Calculated properties

crystal, space group, system, experimental value, method, remark, result
Ti₂PSe₂, -, "ultrathin sheet, parallel bilayer, Se-on-P stacking", -, r2SCAN, -, theoretical band gap 0.00 eV
Cd₃Hg₃S₄Se₂, #1, "superlattice, 1/1 stacking", -, PBEsol+D3, doubtful: it includes the strain energy of another functional's geometry, formation energy -0.42 eV atom⁻¹
rock-salt strontium oxide, -, -, volume 17.18 Å³/atom (diffraction), rigid-ion Morse (force field), -, V/N 17.0 Å3/atom
MgCo₂Zn₃Si₂ (magnesium cobalt zinc silicide), #156, -, -, TM, doubtful: it includes the strain energy of another functional's geometry, formation energy -0.27 eV atom⁻¹
HfVSe₄ (hafnium vanadium selenide), #164, "superlattice, 1/1 stacking", -, rev-vdW-DF2, -, V/N 22.3 Å3/atom
BaCaSeTe, P21/m, -, -, PET-OMAD-S (machine-learned potential), -, B0 38 GPa
intermetallic HfZrCu₂Ga₂, #187, "superlattice, 2/2 stacking", -, PBEsol, -, B0 137 GPa
SnGeSi₂C₂, #119, "superlattice, 1/1 stacking", -, r2SCAN, -, formation energy 0.45 eV atom⁻¹